Simulation summary

Li3PS2Se2 (space group Fmm2) by HSE03 -> calculated Eg (direct) 2.605 eV
GeSi2 (space group I-4m2), +1% uniaxial strain along [001] by GW (G₀W₀@PBE) -> calculated Eg (direct) 1.164 eV
HfPt2SSe5, sheet, +2% uniaxial strain along a shortest lattice vector, other dimensions held by PBE -> calculated Eg (direct) 1.115 eV
lithium tantalate (space group Cmcm) by HSE06 -> calculated Eg (direct) 5.378 eV [expt.: LiTaO3 (R3c): smallest direct gap 4.9 eV (298 K)]
YInF6 (space group P4/mmm), -0.75% biaxial strain in the (110) plane by r2SCAN+SOC -> calculated Eg (direct) 5.864 eV
hafnium silicate (space group P-3m1) by PBEsol -> calculated Eg (direct) 4.013 eV
NaAgO2 (space group C2/m), +4.5% shear strain between [010] and [100] by HSE06@PBE -> calculated Eg (direct) 2.692 eV
Mg4GeSiO8 (space group P3m1), -1.5% biaxial strain in the (0001) plane by HSE06@PBE -> calculated Eg (direct) 5.698 eV
cubic PbTiO3 (space group Pm-3m) by PBEsol+U -> calculated Eg (direct) 2.167 eV
TiSnS4 (space group Pc), +1.2% biaxial strain in the (001) plane by HSE06 (remark: doubtful: the k-points may have missed a band edge, or a crossing of bands) -> calculated Eg (direct) 1.031 eV
SiO2 (space group P3121), +3.6% biaxial strain in the (0001) plane, other dimensions held by HSE06+D4 -> calculated Eg (direct) 7.930 eV [expt.: unstrained SiO2 (P42/mnm): optical gap 8.75 eV (single crystal, 290 K, optical absorption threshold)]
Cs4P3Cl3 (space group Cm) by HSE06 -> calculated Eg (direct) 1.345 eV